Calculated properties

Q: What does DFT-PBEsol give for SrSbAsO6 [P-31m] (remark: doubtful)?
A: The harmonic mean of the directional hole effective masses is 4.168 m₀.

Q: What does WC give for ScPt5As [P4/mmm] (on the lattice of YPt5As)?
A: The density of states within about 0.2 eV of the Fermi energy is 0.254 states/eV per atom.

Task: estimate the PET-OMat-S (machine-learned potential) result for TaNb2CrN4 [R3m, #160].
Answer: volume per atom 10.4 Å³ per atom

Task: estimate the hybrid DFT (HSE06) result for WRuCo [P63/mmc, #194] (remark: doubtful: it includes the strain energy of another functional's geometry).
Answer: enthalpy of formation 0.21 eV/atom

Task: estimate the DFT-PBEsol result for K2LiScBr6 [I4/m, #87] ((001) plane strained biaxially by -0.75%).
Answer: calculated min. direct gap 3.174 eV

Q: What does MACE-MPA-0 (machine-learned potential) give for Y5Ti3Sb8 [R-3m, #166]?
A: The Hill shear modulus is 37.01 GPa, the Hill Young's modulus EH is 92.82 GPa, the C11 is 108.9 GPa, the C12 is 29.32 GPa, the C13 is 48.50 GPa and the C33 is 96.04 GPa.

Task: estimate the DFT-PBEsol result for Nb2TiN3 [Immm, #71].
Answer: volume per atom 10.1 Å³ per atom

As measured, unstrained PbSnO3 (Fd-3m) has a band gap of 2.8 eV (powder, UV-vis diffuse reflectance).
Q: What does hybrid DFT (HSE06) give for lead metastannate (PbSnO3) [R-3, #148] (+3% [1-100] uniaxial strain)?
A: The calculated min. direct gap is 4.297 eV.

Task: estimate the DFT-PBEsol result for LaSmRh4Si4 [Cmmm, #65] ((010) plane strained biaxially by +1%).
Answer: density of states within about 0.2 eV of the Fermi energy 1.291 states/eV per atom, spin polarization P close to the Fermi level 63.90 % and mean in-plane normal stress in the tension-positive convention 2.928 GPa

Q: What does SevenNet-0 (machine-learned potential) give for Sr2Ti2SnO8 [C2/m]?
A: The enthalpy of formation is -2.80 eV/atom.

Q: What does DFT (r2SCAN) give for BaIrRhO6 [P312, #149] (P = 8 GPa)?
A: The volumetric strain is -8.133 %.

Q: What does DFT-PBEsol give for ScPt7 [Fm-3m, #225] (remark: doubtful)?
A: The density of states within about 0.2 eV of the Fermi energy is 0.991 states/eV per atom.

Q: What does SevenNet-l3i5 (machine-learned potential) give for Zr3HfAl2C2 [P-3m1]?
A: The volume per atom is 17.4 Å³ per atom.

Task: estimate the DFT (r2SCAN) result for Ti2CoNiSi2 [R3m, #160].
Answer: C33 207.6 GPa, C44 45.40 GPa, Poisson's ratio (Hill) 0.355, longitudinal sound velocity vl (polycrystalline) 6.531 km s⁻¹, vt (polycrystal) 3.096 km s⁻¹ and Debye temperature derived from elastic moduli 425.3 K

Q: What does DFT (r2SCAN) give for MnB2GeO6 [R-3, #148] (ferromagnetic configuration)?
A: The maximum atom-resolved spin moment is 4.469 μ_B.

Task: estimate the DFT (r2SCAN) result for YSc4N5 [R-3m, #166] (-1% [1-100] uniaxial strain).
Answer: average transverse strain 0.200 %

Q: What does DFT (r2SCAN) give for Sr2Pd3ZnGe4 [P-4m2, #115] (-0.5% [001] uniaxial strain)?
A: The length of lattice vector a is 4.386 Å, the c-axis length is 10.31 Å, the density is 7.122 g/cm³, the mean nearest-neighbour (NN) spacing is 2.701 Å, the shortest Ge–neighbor distance in the first coordination shell is 2.527 Å and the maximum distance from Ge to its first-shell neighbors is 2.573 Å.

Q: What does hybrid DFT (HSE06) give for Sn5S3Se6Te [P3m1, #156]?
A: The calculated energy gap is 0.00 eV.

Task: estimate the HISS result for FeCoRuGe [P3m1, #156] (P3m1-ordered, unlike-pair fraction 67%).
Answer: calculated energy gap 0.00 eV

Q: What does DFT-PBEsol give for YBa2Ag3O6 [P4/mmm, #123]?
A: The volume per atom is 16.6 Å³ per atom.

Q: What does hybrid DFT (HSE06) give for Mg2CuScSe4 [I-4, #82] (P = 6 GPa)?
A: The volume per atom is 23.3 Å³ per atom.

Task: estimate the DFT-PBEsol result for SrPdZnAsSb [P4/nmm, #129].
Answer: calculated energy gap 0.00 eV

Q: What does GFN1-xTB (tight binding) give for InB3N3P [Amm2] (at 4 GPa) (remark: doubtful: it relaxed to a cell whose proportions differ from the given one's by over 8%)?
A: The density of states within about 0.2 eV of the Fermi energy is 0.308 states/eV per atom.

Q: What does PET-OMat-S (machine-learned potential) give for In2GeTe [I-42d, #122] (remark: without LO-TO splitting)?
A: The maximum zone-center phonon frequency (no LO-TO splitting) is 225 cm^-1.